| compound | space group | case | functional | remark | result | experiment |
|---|---|---|---|---|---|---|
| LuCrB4 | Pbam, no. 55 | - | r2SCAN | - | largest atomic moment 1.52 μB; magnetisation 0.00 T; size of the spin polarisation at Fermi level 0.0 %; lead of parallel spins over the best other order -194 meV per magnetic atom | - |
| Ba4Ti3SnO12 | P6_3mc, no. 186 | - | r2SCAN+rVV10 | - | density 6.25 g/cm³; energy above competing phases 8 meV/atom; cohesive energy 6.32 eV/atom | - |
| CaSc2GaC | P4/mmm | - | r2SCAN, from the optical spectrum | - | plasma energy of the free electrons 2.55 eV | - |
| ordered Rb0.5K0.5Se | P-62m, no. 189 | gap: HSE06, wavelength: 480, thickness: 500 | HSE06 (with PBE's spin-orbit coupling added) | - | computed excess of the least direct gap over the band gap with spin-orbit coupling 0.37 eV | - |
| CuGa3P2S2 | P-4m2 | - | r2SCAN+rVV10 | - | lowest optical vibration at Γ 74 cm⁻¹; highest vibration at Γ, with the longitudinal shift 403 cm⁻¹ | - |
| Li2InBTe4 | I-4, no. 82 | - | r2SCAN | - | net moment 0.00 μB per atom | - |
| Cs2MoO4 | Cm, no. 8 | - | r2SCAN | - | net moment 0.00 μB per atom | - |
| RbNaP2O6 | P1, no. 1 | - | r2SCAN+rVV10 | - | density 2.92 g/cm³; cohesive energy 5.05 eV/atom | - |
| TlBiMo2O8 | I222 | - | r2SCAN | - | mean electron mass 1.13 electron masses | - |
| CsPbF3 | Ima2, no. 46 | - | PBEsol | - | net moment 0.00 μB per atom | - |
| RbCdF3 | R-3 | - | r2SCAN | - | net moment 0.00 μB per atom | - |
| Ho2CF2 | P-3m1 | - | r2SCAN | 4f moments left out | net moment 0.00 μB per atom | - |
| CsAgBr2 | Cmcm | - | HSE06 | - | computed band gap 3.32 eV | - |
| LiLuO2 | Pnma, no. 62 | - | r2SCAN | - | density 7.54 g/cm³; energy above competing phases -27 meV/atom; cohesive energy 6.04 eV/atom | - |
| KAsS2 | P21/c | no spin | r2SCAN+rVV10 | - | shear modulus 6 GPa; Young's modulus 15.8 GPa | - |
| NaAlTe2 | I-42d | - | r2SCAN | - | computed least direct gap 2.87 eV; computed band gap with spin-orbit coupling 2.71 eV | - |
| Na2HfH6 | P-62m, no. 189 | - | r2SCAN | - | volume 9.8 Å³ per atom | - |
| K2PdBr6 | I4/m, no. 87 | - | r2SCAN | - | electronic permittivity 5.50 | - |
| Cu2ZnTiS4 | I-4 | - | r2SCAN+rVV10 | - | energy of formation -0.90 eV per atom | - |
| Au2P3 | C2/m, no. 12 | - | HSE06 with spin-orbit coupling | - | computed band gap 0.00 eV | - |
| BaCu2Te2 | Pnma | - | r2SCAN | - | energy of formation -0.87 eV per atom | - |
| LiI | P6_3/mmc, no. 194 | - | r2SCAN+rVV10 | - | energy of formation -1.37 eV per atom | LiI (NaCl type, Fm-3m): formation enthalpy = -64.6 kcal/mol (298 K) |
| post-perovskite NaZnF3 | Cmcm | - | r2SCAN | - | energy of formation -2.76 eV per atom | NaZnF3 (Pnma): formation enthalpy = -1341 kJ/mol (powder, 298 K, quantitative DTA of the reaction NaF + ZnF2) |
| AgScS2 | Cmmm, no. 65 | - | r2SCAN | - | density 4.64 g/cm³; cohesive energy 4.53 eV/atom; states at Fermi level 0.079 per eV per atom | - |